Simulation summary

When HfPtCuZn in F-43m, No. 216 (on the lattice of TaPtCuZn) is calculated with r²SCAN, the D(E) averaged from about 0.2 eV below to about 0.2 eV above E_F is 0.495 states/eV per atom, the ⟨v_F⟩ is 5.181 10⁵ m/s, the free-carrier plasma energy averaged over all directions is 5.090 eV and the orientationally averaged ρλ figure of merit is 10.64 10⁻¹⁶ Ω m².
Measurements on FeGe2 (I4/mcm) find an ordered moment of 1.2 μB (tetragonal Al2Cu type, for Fe). When FeGe2 in I4/mcm is calculated with LAK, the D(E) averaged from about 0.2 eV below to about 0.2 eV above E_F is 0.331 states/eV per atom, the spin polarization near the Fermi level is 12.60 % and the highest spin moment of any atom is 2.272 μ_B.
We ran TPSS on KBiNb2O6 in P4mm and found that its D(E) averaged from about 0.2 eV below to about 0.2 eV above E_F is 0.360 states/eV per atom.
When HfNb₂AlC₄ in Pmmm, No. 47 is calculated with LAK, the D(E) averaged from about 0.2 eV below to about 0.2 eV above E_F is 0.210 states/eV per atom.
When L21 Cu2ZnAl in Fm-3m is calculated with rSCAN, the D(E) averaged from about 0.2 eV below to about 0.2 eV above E_F is 0.168 states/eV per atom and the ⟨v_F⟩ is 14.56 10⁵ m/s.
We ran HSE12 on BaNi₂Si in Pmmn, No. 59 and found that its D(E) averaged from about 0.2 eV below to about 0.2 eV above E_F is 0.263 states/eV per atom.
When Lu₃As₂Bi in P-3m1, No. 164 is calculated with rMS-RPBEl, the D(E) averaged from about 0.2 eV below to about 0.2 eV above E_F is 0.239 states/eV per atom.
Experimentally, Ir (Fm-3m) has a Young's modulus of 524 GPa (bulk value). Experimentally, Ir (fcc, Fm-3m) has a shear modulus of 210 GPa (298 K, annealed). We ran PBEsol on hcp Ir and found that its D(E) averaged from about 0.2 eV below to about 0.2 eV above E_F is 1.151 states/eV per atom, its Hill shear modulus is 161.7 GPa, its Young's modulus (Voigt–Reuss–Hill average) is 425.5 GPa, its elastic stiffness c11 is 663.0 GPa, its elastic stiffness c12 is 225.6 GPa and its elastic stiffness c13 is 254.3 GPa.
We ran LDA on Sr2Mg2SiGe in P4mm and found that its D(E) averaged from about 0.2 eV below to about 0.2 eV above E_F is 0.110 states/eV per atom.
When ZrNiCuSi₂ in I-4m2, No. 119 (+2.4% uniaxial strain along [100], other dimensions held) is calculated with r²SCAN, the D(E) averaged from about 0.2 eV below to about 0.2 eV above E_F is 0.268 states/eV per atom, the total energy per atom referenced to zero strain is 6.525 meV atom⁻¹ and the axial stress under uniaxial loading (tensile positive) is 6.168 GPa.
When TaNi2Al in Fm-3m (+0.5% biaxial strain in the (001) plane) is calculated with r²SCAN, the D(E) averaged from about 0.2 eV below to about 0.2 eV above E_F is 0.550 states/eV per atom, the ⟨v_F⟩ is 3.833 10⁵ m/s, the total energy per atom referenced to zero strain is 0.296 meV atom⁻¹ and the average in-plane stress (σ_xx + σ_yy)/2 (tensile > 0) is 0.807 GPa.
We ran SCAN on ZrMoN in P4/nmm, No. 129 (+1% uniaxial strain along [110]) and found that its D(E) averaged from about 0.2 eV below to about 0.2 eV above E_F is 0.393 states/eV per atom.